Au2ZnSnSeTe3 (Cm, monoclinic); PBEsol; ΔE_f -0.13 eV atom⁻¹
Sn5GeC4 (Imm2); PBEsol; V/N 17.9 Å³/atom
Ba6NaCd2In3 (Immm, orthorhombic), +1% biaxial strain in the (010) plane; PBEsol; lowest zone-center optical phonon frequency (negative if imaginary) 21.87 cm⁻¹
SrCuSeF (P4/nmm, tetragonal); PET-OMAD-S (machine-learned potential) (remark: without LO-TO splitting); ω_max(Γ) 296 cm⁻¹
Ti3AuN (Pm-3m, cubic), +3% biaxial strain in the (001) plane; HISS (remark: doubtful: the cells may be in different spin or electronic states, so their differences needn't come from the stated change); net magnetization 0.38 μB per atom
PdP2 (C2/c, monoclinic); PBEsol+DMFT; calculated band gap 0.75 eV [observed: band gap 0.65 eV]
alpha-NO2; LDA; V/N 11.5 Å³/atom [observed: volume 12.94 Å³/atom (100 K, diffraction)]
VSe (P6_3/mmc, hexagonal); r2SCAN-L (remark: not the ground state); V/N 18.9 Å³/atom [observed: volume 16.59 Å³/atom (diffraction)]